Calculations on La₂MnCuSi₄ in #38 with MS-B86bl yield a DOS near EF (about ±0.2 eV) of 0.439 states/eV per atom, a spin polarization ratio near the Fermi energy of -33.84 % and a highest spin moment of any atom of 2.555 μ_B.
With mTASK, we obtain for ScCr4C4 in I4/m a DOS near EF (about ±0.2 eV) of 0.673 states/eV per atom.
Calculations on ordered SbGaS₀.₅Se₂.₅ in #164 (+1% uniaxial strain along [11-20], other dimensions held) with r²SCAN+D3(BJ) yield a DOS near EF (about ±0.2 eV) of 0.141 states/eV per atom, a strain energy of 0.684 meV/atom and a uniaxial stress σ (positive in tension) of 0.956 GPa.
Calculations on ZrVS₂Se₂ in #164 (+1% biaxial strain in the (0001) plane) with rev-vdW-DF2 (remark: doubtful: the average over energy may be far from the value at the Fermi level itself, and can even change the other way) yield a DOS near EF (about ±0.2 eV) of 0.355 states/eV per atom.
With LAK, we obtain for CeN in #225 (+1% biaxial strain in the (111) plane) a DOS near EF (about ±0.2 eV) of 1.270 states/eV per atom, a mean Fermi speed of 2.027 10⁵ m/s, a strain energy of 2.730 meV/atom and an average in-plane normal stress (+ tensile, − compressive) of 2.679 GPa.
With SCAN, we obtain for cubic BaFeO₃ in #221 (+2.4% uniaxial strain along [111]) a DOS near EF (about ±0.2 eV) of 0.136 states/eV per atom, a spin polarization ratio near the Fermi energy of 67.34 % and a highest spin moment of any atom of 3.466 μ_B.
Calculations on BaAuRhP2 in I-4m2 with r2SCAN meta-GGA yield a DOS near EF (about ±0.2 eV) of 0.698 states/eV per atom, a Hill-averaged shear modulus GH of 23.38 GPa, an E_VRH of 63.07 GPa, a C11 of 122.1 GPa, a C12 of 35.49 GPa and a C13 of 55.19 GPa.
With r2SCAN meta-GGA, we obtain for Ca2FeMoO6 in P4/mmm (remark: doubtful) a DOS near EF (about ±0.2 eV) of 0.200 states/eV per atom, a spin polarization ratio near the Fermi energy of -51.04 % and a highest spin moment of any atom of 3.962 μ_B. As measured, Ca2FeMoO6 (P21/c) has an ordered moment of 4 μB (for Fe, neutron diffraction).